DFT results

* MgAgAs-type LuPtSb: r2SCAN meta-GGA volume 22.8 Å³/atom
* TiMo2NbO8 in No. 65, at 4 GPa: GGA-PBE density of states within about 0.4 eV of the Fermi level 0.421 states/eV per atom
* rhombohedral bismuth iron oxide, at 10 GPa: PBEsol+U largest spin moment on one atom 4.007 μB; vs expt.: BiFeO3 (R3c) at ambient pressure: ordered moment = 3.8 μB (for Fe, approximate)
* MgAg3 in No. 65: PET-OMAD-S (machine-learned potential) volume 17.1 Å³/atom; vs expt.: MgAg3 (Pm-3m): volume = 17.34 Å³/atom (diffraction)
* Ga2PAs in No. 8: GGA-PBE (remark: doubtful) mean electronic relative permittivity 12.64, long-wavelength refractive index (mean over directions) 3.556
* GeSi3C4 in Cm, +3% shear strain between [001] and [010]: PET-MAD-S 1.6 (machine-learned potential) energy relative to the unstrained cell 5.120 meV/atom, shear stress 5.179 GPa
* C3Si in P3m1, +3.6% shear strain between [0001] and [1-100]: GGA-PBEsol mean distance to the nearest neighbour 1.640 Å, shortest distance from Si to its first shell of neighbours 1.776 Å, longest distance from Si to its first shell of neighbours 1.904 Å
* VW3 in No. 65, +1% biaxial strain in the (001) plane: GGA-PBEsol longest distance from W to its first shell of neighbours 3.154 Å, strain normal to the (001) plane -0.945 %
* TiTa3O8 in No. 10: GGA-PBEsol net moment 0.05 μB/atom
* Mn2Ge2Se3Te in No. 6, -2.4% uniaxial strain along [100]: LDA (VWN) net moment 1.17 μB/atom
* Li2TiF6 in P42/mnm, -1.5% uniaxial strain along [100]: GGA-PBE volume 11.1 Å³/atom; vs expt.: unstrained Li2TiF6 (P42/mnm): volume = 10.64 Å³/atom (diffraction)
* GaInO3 in R32, +1.5% uniaxial strain along [0001]: LAK calculated band gap 2.59 eV; vs expt.: unstrained GaInO3 (β-Ga2O3 type, C2/m): band gap = 3.3 eV (approximate)
* Hg5S4Te in No. 119, +2% biaxial strain in the (100) plane: GGA-PBEsol calculated band gap 0.00 eV
* BiInGa2O6 in P-3m1: MACE-MPA-0 (machine-learned potential) shear modulus (Hill average) 59.82 GPa, Young's modulus (Hill average) 158.8 GPa, elastic constant C11 213.8 GPa, elastic constant C12 125.9 GPa, elastic constant C13 119.2 GPa, elastic constant C33 225.4 GPa
* Mg5ZnSe6 in No. 146: GGA-PBE energy of formation -1.16 eV/atom
* magnesium selenate (MgSeO4) in No. 63, +3% biaxial strain in the (001) plane: GGA-PBE lattice constant a 5.665 Å, lattice constant b 8.592 Å, lattice constant c 6.552 Å, density 3.484 g/cm³, mean distance to the nearest neighbour 1.738 Å, shortest distance from Mg to its first shell of neighbours 2.063 Å
* NaCdFeF6 in No. 150: PBE+U lattice constant a 9.315 Å, lattice constant c 5.106 Å
* Li3LaPSb in No. 156: SevenNet-0 (machine-learned potential) energy of formation -0.92 eV/atom
* Na4Co4PAs3 in No. 25: GGA-PBE (remark: doubtful: it includes the strain energy of another functional's geometry) energy of formation -0.36 eV/atom
* titanium(IV) oxide (TiO2) in No. 180: HSE03 calculated band gap 4.81 eV; vs expt.: TiO2 (phase not stated): band gap = 3.0 eV (bulk)
* PdCu7 in No. 25: GFN1-xTB (tight binding) lowest optical phonon at the zone centre (negative if imaginary) 45.93 cm⁻¹
* Ta2O5 in Cmmm, +1% biaxial strain in the (100) plane, other dimensions held: HSE06@PBE calculated band gap 3.95 eV; vs expt.: unstrained Ta2O5 (phase not stated): band gap = 4.2 eV (300 K)
* GaAlP2 in No. 156: r2SCAN meta-GGA hole mass (harmonic mean over directions) 0.363 m_e
* ScGa2AlS6 in R3: DFT-LDA volume 18.1 Å³/atom